First-principles data

r²SCAN run on YMgO (Cmce, #64) finished: volume = 21.0 A^3/atom
r2SCAN+U run on Ho8Cr7TeO32 (I222, #23) finished: volume = 13.2 A^3/atom
r2SCAN+rVV10 run on RbAg3Te2 (P-1, #2), spin-unpolarized finished: volume = 28.1 A^3/atom [expt.: RbAg3Te2 (C2/m): volume 28.47 Å³/atom (diffraction)]
r²SCAN run on TcAs4 (P-1, #2) finished: volume = 19.4 A^3/atom